DFT results

Calculations on a neutral In vacancy in BiInF6 in R-3 (32-atom cell) with DD-PBE0 (remark: doubtful) yield a computed widest band gap in the vicinity of the Fermi level of 3.656 eV.
With WC, we obtain for Cd substituting for Al in InAlPAs in P-4m2 (25% Cd) a computed widest band gap in the vicinity of the Fermi level of 0.683 eV and a computed energy of the lowest unoccupied state relative to the highest occupied state of 0.000 eV.
With DFT (LDA), we obtain for As at the Sb position (As_Sb) in Ag3SbSe3 in R-3 (substituted fraction x = 1/4) a computed widest band gap in the vicinity of the Fermi level of 0.347 eV and a computed energy of the lowest unoccupied state relative to the highest occupied state of 0.347 eV.
Calculations on N at the O position (N_O) (next to 1 As and 3 H) in NaH4AsO5 in P21/m (with 10% nitrogen) with HISS (remark: doubtful) yield a computed widest band gap in the vicinity of the Fermi level of 3.613 eV.
With DFT-HSE06, we obtain for a neutral vacancy on the Te sublattice (V_Te) (site 3 of 6) in Mg3HgZn2Te6 in P3m1 (supercell of 36 atoms) a computed widest band gap in the vicinity of the Fermi level of 1.379 eV and a computed energy of the lowest unoccupied state relative to the highest occupied state of 1.379 eV.
Experiment gives undoped Sb2S3 (orthorhombic, Pnma) a band gap of 1.7 eV (300 K). With DD-r2SCANH, we obtain for vanadium at the Sb position (3-fold site) in stibnite (antimony sulfide) (with 12.5% vanadium) a computed widest band gap in the vicinity of the Fermi level of 1.192 eV, a computed energy of the lowest unoccupied state relative to the highest occupied state of 1.192 eV, a M_tot per cell of 2 μB and a maximum local spin moment of 1.894 μB.
With rev-vdW-DF2, we obtain for Mg4Cu8Si4S4SbTe11 in Cm a computed widest band gap in the vicinity of the Fermi level of 0.741 eV and a computed energy of the lowest unoccupied state relative to the highest occupied state of 0.000 eV.
With DD-PBE0, we obtain for Cs2Tl3Br5 in C2/m a computed widest band gap in the vicinity of the Fermi level of 4.729 eV and a computed energy of the lowest unoccupied state relative to the highest occupied state of 4.729 eV.
Experiment gives Li2HfTeO6 (R3) a band gap of 3.98 eV (powder). With GW (G₀W₀@r2SCAN), we obtain for Li2HfTeO6 in R3 a computed widest band gap in the vicinity of the Fermi level of 6.006 eV and a computed energy of the lowest unoccupied state relative to the highest occupied state of 6.006 eV.
With DFT-HSE06, we obtain for neutral Hg on the Zn site (Hg_Zn) (site 2 of 5) in ordered Hg0.375Zn0.625S0.5Se0.5 in Pm (supercell of 32 atoms) a computed widest band gap in the vicinity of the Fermi level of 1.362 eV and a computed energy of the lowest unoccupied state relative to the highest occupied state of 1.362 eV.
Calculations on RbNbCl6 in R-3m with revPBE0+SOC (remark: doubtful: it relaxed to a cell whose proportions differ from the given one's by over 8%) yield a computed widest band gap in the vicinity of the Fermi level of 4.155 eV, a computed energy of the lowest unoccupied state relative to the highest occupied state of 4.155 eV, a c11 of 1.12 GPa, a c12 of 0.72 GPa, a c13 of 2.56 GPa and a c33 of 16.33 GPa.
Calculations on thortveitite-type scandium pyrogermanate with DFT-HSE06 yield a computed widest band gap in the vicinity of the Fermi level of 6.361 eV and a computed energy of the lowest unoccupied state relative to the highest occupied state of 6.361 eV.
Calculations on a neutral S vacancy (2-fold site) in In2Ga3P3S3 in Pm (33-atom cell) with HSEsol yield a computed widest band gap in the vicinity of the Fermi level of 1.458 eV and a computed energy of the lowest unoccupied state relative to the highest occupied state of 1.458 eV.
With AM05, we obtain for S at the O position (S_O) (next to 2 H and 1 Se) in CaH4SeO6 in C2/c (substituted fraction x = 1/12) a computed widest band gap in the vicinity of the Fermi level of 2.769 eV and a computed energy of the lowest unoccupied state relative to the highest occupied state of 2.769 eV.
Calculations on K substituting for Rb (site 2 of 2) in CsRb4Br5 in Immm (1 in 12) with HISS yield a computed widest band gap in the vicinity of the Fermi level of 5.936 eV and a computed energy of the lowest unoccupied state relative to the highest occupied state of 5.936 eV.
Calculations on a neutral O interstitial (O_i) in Al3PSb2 in Pm (supercell of 48 atoms) with DFT-PBEsol yield a computed widest band gap in the vicinity of the Fermi level of 0.786 eV and a computed energy of the lowest unoccupied state relative to the highest occupied state of 0.786 eV.